Computed values

crystal, space group, system, experiment, theory, remark, result
Zr2Al, "Cmcm, no. 63", -, -, DFT-HSE06, -, atomic volume 20.5 Å^3/atom
Ca2RhPt3Ga4, "P-4m2, no. 115", "neutral interstitial C, 30 atoms per supercell, pure elements as reference", -, DFT-r2SCAN, -, formation enthalpy 3.01 eV
YScPt(10-10), "P-62m, no. 189", film 18.3 angstroms in thickness, -, DFT-PBEsol, -, electron work function 2.93 eV
Fr3Bi, "Fm-3m, no. 225", "Sn substituting for Bi, sublattice concentration 1/8", -, PET-MAD-S 1.6 (machine-learned potential), -, substitutional energy 1.00 eV
TiPt6Sn, "P4/mmm, no. 123", "neutral Ti-site vacancy, simulation box of 32 atoms", -, optPBE-vdW, -, density of states N(E) averaged over approximately E_F ± 0.4 eV 0.538 states/eV per atom
Y4Cd2MgZnAs4O4, I-42m, -, -, DFT-r2SCAN, -, atomic volume 18.4 Å^3/atom
Li2GeZrSe4, P2/m, "P substituting for Se (next to 1 Ge, 3 Li and 2 Zr), 1 in 16", -, BLYP, doubtful: it includes the strain energy of another functional's geometry, substitutional energy 1.58 eV
Ca4AuZn, P4/mmm, "(110) surface, 10.3 Å film", -, DFT-HSE06, -, electron work function 2.94 eV
CdHgSSe, "Cm, no. 8", -, -, DFT-r2SCAN, -, avg. distance from Hg to its 4 NNs 2.624 Å; avg. distance from Cd to its 4 NNs 2.607 Å
PdAu8(110), "I4/mmm, no. 139", film 12.2 angstroms in thickness, -, WC, doubtful, density of states N(E) averaged over approximately E_F ± 0.2 eV 0.269 states/eV per atom
TaPd(100), "P4/nmm, no. 129", film 4.9 angstroms in thickness, -, rVV10, -, electron work function 4.46 eV
Ce2Pd4PtGa3, P-4m2, -, -, PET-OMat-S (machine-learned potential), -, atomic volume 19.2 Å^3/atom
Rh2Ag3AuZn6, "I4mm, no. 107", -, -, DFT-r2SCAN, -, formation energy per atom -0.24 eV/atom
FeNi6Ga, "P4/mmm, no. 123", "neutral Fe-on-Ni antisite (next to 2 Fe, 2 Ga and 8 Ni), simulation box of 32 atoms", -, DFT-r2SCAN, -, "avg. 1NN radial relaxation around the defect (+ outward, − inward) 0.012 Å; max. displacement of host atoms 0.036 Å"
ScMn6Sn6, "P6/mmm, no. 191", -, "ordered moment = 2.15 μB (for Mn, roughly, at 2 K, by neutron diffraction)", BEEF-vdW, -, largest local spin magnetic moment μ_spin 2.277 Bohr magnetons
ordered In0.75Ga0.25P, "R3m, no. 160", "neutral P-site vacancy (site 3 of 8), simulation box of 48 atoms", -, PBEsol+D3, "doubtful: the moment doesn't fit the electron count, so bands are partly filled on this k-mesh", total spin magnetic moment of the cell 0.661 Bohr magnetons; largest local spin magnetic moment μ_spin 0.046 Bohr magnetons
B5P2As2Sb, Imm2, "Hg substituting for B (next to 2 As and 2 Sb), 1 in 25", -, DFT (LDA), doubtful, total spin magnetic moment of the cell 0.094 Bohr magnetons; largest local spin magnetic moment μ_spin 0.024 Bohr magnetons
Ag2In2S3Te, "C2, no. 5", -, -, OFR2, -, computed largest energy gap near the Fermi level 0.464 eV; computed energy separation between the highest filled and lowest empty states 0.464 eV
LaRh2, "P63/mmc, no. 194", -, -, rev-vdW-DF2, doubtful: it includes the strain energy of another functional's geometry, formation energy per atom -0.60 eV/atom
MgTaRh2, I4/mmm, "(100) surface, 6.3 Å film", -, DFT-HSE06, doubtful: it includes the strain energy of another functional's geometry, surface energy 2.16 J/m²
Hf3SnSe8, P2/m, "sheet, 1 layer", -, HSE06+D3, -, energy of cleavage 0.23 J/m²
La3Cu2Zn(110), "P4/mmm, no. 123", film 7.7 angstroms in thickness, -, DFT-PBEsol, -, electron work function 3.02 eV
gamma-H4NBr, "P4/nmm, no. 129", "free-standing 2D crystal, N = 2 layers", -, mBEEF, -, direction-averaged hole mass m_h (harmonic mean) 7.093 m_0
Ba2LaTaO6, "C2/m, no. 12", "Mn substituting for Ta, sublattice concentration 1/4", -, PBEsol+U, -, total spin magnetic moment of the cell 2 Bohr magnetons; largest local spin magnetic moment μ_spin 2.935 Bohr magnetons